Q: What does GFN1-xTB (tight binding) give for ordered Ga0.75In0.25N (Amm2)?
A: The volume is 13.8 Å³/atom.

Q: What does GGA-PBEsol give for InGaO3 (R-3)?
A: The volume is 11.2 Å³/atom.
As measured, InGaO3 (P63/mmc) has a volume of 11.42 Å³/atom (diffraction).

Q: What does GGA-PBEsol give for zirconium(III) nitride (P6_3/mmc)?
A: The volume is 11.8 Å³/atom.
In the lab, ZrN (Fm-3m) shows a volume of 11.99 Å³/atom (diffraction).

Q: What does MACE-MPA-0 (machine-learned potential) give for Ta4CBr (P4mm)?
A: The volume is 17.0 Å³/atom.

Task: estimate the r²SCAN result for InAlO3 (P6_3/mmc).
Answer: volume 10.9 Å³/atom

Q: What does LDA give for TaNbO5 (Pm) (under uniaxial strain of +2% in the [001] direction)?
A: The volume is 13.3 Å³/atom.

Q: What does Stillinger-Weber (force field) give for Cd2HgS3 (I-4m2)?
A: The volume is 24.9 Å³/atom.

Q: What does LDA give for Ni2AgIn3 (Cmmm)?
A: The volume is 17.8 Å³/atom.

Task: estimate the PET-OMat-S (machine-learned potential) result for sinoite (disilicon dinitride oxide) (under uniaxial strain of -1.2% in the [010] direction).
Answer: volume 12.1 Å³/atom
Experimentally, unstrained Si2N2O (Cmc21) has a volume of 11.70 Å³/atom (diffraction).

Q: What does r²SCAN give for ZnCdTe2 (P4/mmm)?
A: The volume is 26.1 Å³/atom.

Task: estimate the PET-MAD-S 1.6 (machine-learned potential) result for elemental silicon-III (pressure: 4.5 GPa).
Answer: volume 17.5 Å³/atom
When Si (Ia-3) at ambient pressure is measured, the volume is 18.26 Å³/atom (diffraction).

Task: estimate the GGA-PBE result for CoNi4Si10 (C2/m) (under uniaxial strain of -1.5% in the [010] direction).
Answer: volume 13.2 Å³/atom